Calculated properties

compound & space group & system & method & result & measured \\
\hline
Rb2AuGaF6 & Fm-3m & - & DFT-PBEsol & a-axis length 8.716 Å; calculated density 5.534 g cm⁻³; mean nearest-neighbor separation 2.212 Å & - \\
WMoP2I2 & Pmc21 & -3% biaxial strain parallel to (010) & r2SCAN+D3(BJ) & a-axis length 3.331 Å; lattice parameter b 12.84 Å; unit cell dimension c 5.996 Å; calculated density 7.715 g cm⁻³; mean nearest-neighbor separation 2.518 Å; min. P–1NN distance 2.403 Å & - \\
21R-SiC & R3m & +2.4% biaxial strain parallel to (0001) & DFT-PBE & a-axis length 3.169 Å; unit cell dimension c 52.91 Å; calculated density 3.038 g cm⁻³; mean nearest-neighbor separation 1.903 Å; min. Si–1NN distance 1.901 Å; distance from Si to its farthest first-shell neighbor 1.932 Å & unstrained SiC (21R, R3m): a = 3.073, c = 52.78 Å; unstrained SiC (phase not stated): density = 3.21 g/cm³ (platelets) \\
Mo3ReS7Te & Cm & +1.5% biaxial strain parallel to (100) & PBE+D3(BJ) & a-axis length 25.27 Å; lattice parameter b 3.202 Å; unit cell dimension c 5.577 Å; calculated density 6.230 g cm⁻³; mean nearest-neighbor separation 2.426 Å; min. Mo–1NN distance 2.405 Å & - \\
zinc-blende CdTe & - & - & DFT-PBEsol & a-axis length 6.493 Å; calculated density 5.823 g cm⁻³; mean nearest-neighbor separation 2.812 Å; min. Cd–1NN distance 2.812 Å; distance from Cd to its farthest first-shell neighbor 2.812 Å & a = 6.482 Å (zinc blende), density = 5.85 g/cm³ (polycrystal, hot-pressed) \\
BaAg2SnSe4 & I222 & -1.5% uniaxial strain along [001] & DFT-PBE & a-axis length 7.158 Å; lattice parameter b 7.769 Å; unit cell dimension c 8.442 Å; calculated density 5.572 g cm⁻³; mean nearest-neighbor separation 2.676 Å; min. Ag–1NN distance 2.566 Å & BaAg2SnSe4 (I222): a = 7.116, b = 7.499, c = 8.337 Å (on the paper's own axes); unstrained BaAg2SnSe4 (orthorhombic, I222): density = 5.88 g/cm³ (X-ray density) \\
Pt6GeSi2 & P-62m & uniaxially strained by -1% along [11-20] & DFT-PBEsol & a-axis length 6.626 Å; unit cell dimension c 3.509 Å; calculated density 16.29 g cm⁻³; mean nearest-neighbor separation 2.434 Å; min. Pt–1NN distance 2.360 Å; distance from Pt to its farthest first-shell neighbor 2.881 Å & - \\
Sn4Ge3 & C2/m & at 4 GPa & DFT-PBE & a-axis length 13.16 Å; lattice parameter b 4.264 Å; unit cell dimension c 6.715 Å; calculated density 6.915 g cm⁻³; mean nearest-neighbor separation 2.856 Å; min. Ge–1NN distance 2.761 Å & - \\
Si7C6Ge & R3m & P = 2 GPa & r2SCAN+rVV10 & a-axis length 3.042 Å; unit cell dimension c 61.15 Å; calculated density 3.469 g cm⁻³; mean nearest-neighbor separation 1.912 Å; min. Ge–1NN distance 2.477 Å; distance from Ge to its farthest first-shell neighbor 2.477 Å & - \\
NbCrN & P4/nmm & -1.5% biaxial strain in the (001) plane & DFT-PBE & a-axis length 2.979 Å; unit cell dimension c 7.431 Å; calculated density 8.003 g cm⁻³; mean nearest-neighbor separation 2.074 Å; min. N–1NN distance 2.048 Å; distance from N to its farthest first-shell neighbor 2.347 Å & unstrained NbCrN (P4/nmm): a = 3.037, c = 7.391 Å (diffraction) \\
Mg2Zn3CdO6 & Cm & +3% uniaxial strain along [010] & DFT-PBEsol & a-axis length 11.92 Å; lattice parameter b 3.401 Å; unit cell dimension c 7.721 Å; calculated density 4.974 g cm⁻³; mean nearest-neighbor separation 1.992 Å; min. Cd–1NN distance 2.160 Å & - \\
SiO2 & Fd-3m & - & DFT-PBEsol & a-axis length 7.430 Å; calculated density 1.946 g cm⁻³; mean nearest-neighbor separation 1.609 Å & a = 7.16 Å (α-cristobalite (cubic), high-temperature cubic form), density = 2.2 g/cm³ (β-cristobalite, high-temperature form) \\
Cu6SbAsSe8 & Amm2 & +1.5% biaxial strain in the (001) plane & DFT-r2SCAN & a-axis length 8.050 Å; lattice parameter b 8.062 Å; unit cell dimension c 10.98 Å; calculated density 5.639 g cm⁻³; mean nearest-neighbor separation 2.416 Å; min. As–1NN distance 2.485 Å & - \\
TaNb3C3 & R3m & +0.5% biaxial strain parallel to (0001) & DFT-PBE & a-axis length 3.155 Å; unit cell dimension c 30.66 Å; calculated density 9.342 g cm⁻³; mean nearest-neighbor separation 2.204 Å; min. Ta–1NN distance 2.152 Å; distance from Ta to its farthest first-shell neighbor 2.152 Å & - \\
HfTa2Nb2N5 & I4mm & -0.75% biaxial strain in the (001) plane & DFT-PBEsol & a-axis length 3.074 Å; unit cell dimension c 22.40 Å; calculated density 12.50 g cm⁻³; mean nearest-neighbor separation 2.173 Å; min. N–1NN distance 2.142 Å; distance from N to its farthest first-shell neighbor 2.389 Å & - \\
ZrTa4C5 & R-3m & P = 10 GPa & DFT-PBE & a-axis length 3.162 Å; unit cell dimension c 38.78 Å; calculated density 12.98 g cm⁻³; mean nearest-neighbor separation 2.226 Å; min. Ta–1NN distance 2.216 Å; distance from Ta to its farthest first-shell neighbor 2.230 Å & - \\
Ti3Pt3Ge2Si & I-4m2 & - & DFT-PBE & a-axis length 4.213 Å; unit cell dimension c 17.88 Å; calculated density 9.441 g cm⁻³; mean nearest-neighbor separation 2.572 Å & - \\
LiCuCl2 & P4/mmm & - & DFT-PBE & a-axis length 3.633 Å; unit cell dimension c 5.131 Å; calculated density 3.466 g cm⁻³; mean nearest-neighbor separation 2.566 Å & - \\
ZrW2MoN4 & P3m1 & - & DFT-r2SCAN & a-axis length 2.894 Å; unit cell dimension c 11.65 Å; calculated density 12.00 g cm⁻³; mean nearest-neighbor separation 2.183 Å; min. W–1NN distance 2.161 Å; distance from W to its farthest first-shell neighbor 2.210 Å & - \\
Cs2Ni2Cl3I3 & Cm & uniaxially strained by +1% along [001] & DFT-PBE & a-axis length 13.62 Å; lattice parameter b 8.008 Å; unit cell dimension c 6.477 Å; calculated density 4.106 g cm⁻³; mean nearest-neighbor separation 2.776 Å; min. I–1NN distance 2.755 Å & - \\
PdNi7Si8 & Pm & - & DFT-PBE & a-axis length 5.697 Å; lattice parameter b 3.356 Å; unit cell dimension c 10.54 Å; calculated density 6.115 g cm⁻³; mean nearest-neighbor separation 2.305 Å; β (conventional cell) 90.16 deg & - \\
ScPb2TaO6 & Amm2 & +4.5% biaxial strain in the (100) plane & DFT-PBE & a-axis length 7.943 Å; lattice parameter b 6.113 Å; unit cell dimension c 6.218 Å; calculated density 8.100 g cm⁻³; mean nearest-neighbor separation 2.048 Å; min. Sc–1NN distance 2.059 Å & - \\
InNbO2 & R-3m & - & DFT-PBEsol & a-axis length 2.989 Å; unit cell dimension c 22.11 Å; calculated density 6.980 g cm⁻³; mean nearest-neighbor separation 2.328 Å & - \\
GeSi2N4 & Pm & - & DFT (LDA) & a-axis length 7.699 Å; lattice parameter b 2.952 Å; unit cell dimension c 7.727 Å; calculated density 4.023 g cm⁻³; mean nearest-neighbor separation 1.741 Å; β (conventional cell) 119.7 deg & - \\